We ran MACE-MPA-0 (machine-learned potential) on CuGeF$_6$ in P$\bar{1}$ and found that its volume per atom is 13.0 A^3/atom. When HfTeSe$_2$S$_2$ in P$\bar{1}$ is calculated with DFT-LDA, the volume per atom is 23.6 A^3/atom. We ran HSE06 hybrid DFT on Ag$_4$CuSi in P4/mmm and found that its volume per atom is 18.5 A^3/atom. When LuNaSSe in R$\bar{3}$m is calculated with r2SCAN meta-GGA, the volume per atom is 23.6 A^3/atom. When KCaBiI$_6$ in P312 is calculated with DFT (PBEsol), the volume per atom is 45.0 A^3/atom. We ran r2SCAN-L on NbV$_2$Al$_3$ in C2/m and found that its volume per atom is 14.9 A^3/atom. When Al3GaSe6 in Cm is calculated with DFT-LDA, the volume per atom is 26.2 A^3/atom. We ran PET-OMAD-S (machine-learned potential) on InSb$_3$P$_2$As$_2$ in Cm and found that its volume per atom is 26.6 A^3/atom. We ran DFT (PBEsol) on TaPt in Pmma (uniaxially strained by -2% along [001]) and found that its volume per atom is 15.8 A^3/atom. When Sn$_2$GeSi in R3m is calculated with r2SCAN+rVV10, the volume per atom is 27.8 A^3/atom. When VNi$_2$Ga$_3$ in P4/mmm is calculated with r2SCAN meta-GGA, the volume per atom is 12.5 A^3/atom. When Ca$_2$LaGaN in P4/mmm is calculated with DFT (PBEsol), the volume per atom is 23.0 A^3/atom. When BaZnO2 in Cmcm (-1% biaxial strain in the (001) plane) is calculated with r2SCAN meta-GGA, the volume per atom is 15.3 A^3/atom. Experimentally, unstrained BaZnO2 (P3121) has a volume of 17.00 Å³/atom (diffraction). We ran AM05 on La$_2$AgIn$_3$ in P3m1 (under an applied pressure of 1.5 GPa) and found that its volume per atom is 26.2 A^3/atom. We ran DFT-LDA on plumbous oxide (PbO) in Pnma ((100) in-plane biaxial strain of -3%) (remark: doubtful) and found that its volume per atom is 17.2 A^3/atom. As measured, unstrained PbO (P4/nmm) has a volume of 19.83 Å³/atom (295 K, diffraction). When yttrium vanadate (YVO$_4$) in P4/nbm is calculated with DFT (PBEsol), the volume per atom is 11.5 A^3/atom. In experiments on YVO4 (I41/amd), the volume is 13.28 Å³/atom (diffraction). When GaAs in P63/mmc is calculated with DFT-LDA, the volume per atom is 18.3 A^3/atom. Experimentally, GaAs (F-43m) has a volume of 22.59 Å³/atom (diffraction). When Ti$_7$TaC$_4$ in R3m is calculated with r2SCAN+SOC, the volume per atom is 13.4 A^3/atom. When TiAu3 in Fmmm is calculated with BEEF-vdW, the volume per atom is 17.8 A^3/atom. We ran r2SCAN meta-GGA on V$_4$Pt in R$\bar{3}$m and found that its volume per atom is 13.5 A^3/atom. When AsP in P$\bar{3}$m1 is calculated with r2SCAN+D3(BJ), the volume per atom is 22.9 A^3/atom. We ran r2SCAN meta-GGA on B2 RhAl in Pm-3m (+1% uniaxial strain along [110]) and found that its volume per atom is 13.3 A^3/atom. We ran DFT (PBEsol) on VPdGa in P$\bar{6}$2m and found that its volume per atom is 14.0 A^3/atom. When HfSeH$_2$ in R3m ((0001) in-plane biaxial strain of -2.25%) is calculated with HSE06 hybrid DFT, the volume per atom is 11.5 A^3/atom. We ran PET-MAD-S 1.6+D3(BJ) (machine-learned potential) on Ga3BAs4 in P-4m2 and found that its volume per atom is 20.0 A^3/atom. We ran r2SCAN meta-GGA on MgBe$_4$CdTe$_6$ in P3 and found that its volume per atom is 26.3 A^3/atom. When HfSnS2Se2 in Cm (-3% uniaxial strain along [001]) is calculated with r2SCAN+D3(BJ)-ATM, the volume per atom is 24.4 A^3/atom. When hexagonal Ni$_3$Sn is calculated with AM05, the volume per atom is 12.4 A^3/atom. When it is measured, the volume is 12.89 Å³/atom (diffraction). When ZrTiAl6 in P-6m2 is calculated with r2SCAN meta-GGA, the volume per atom is 16.4 A^3/atom. We ran MACE-MPA-0 (machine-learned potential) on CoNi2Si3P6 in C2 and found that its volume per atom is 16.6 A^3/atom. When HfPdNiCu in Pmmm is calculated with r2SCAN meta-GGA, the volume per atom is 14.3 A^3/atom. When kesterite copper cadmium germanium selenide is calculated with SevenNet-l3i5 (machine-learned potential), the volume per atom is 24.0 A^3/atom.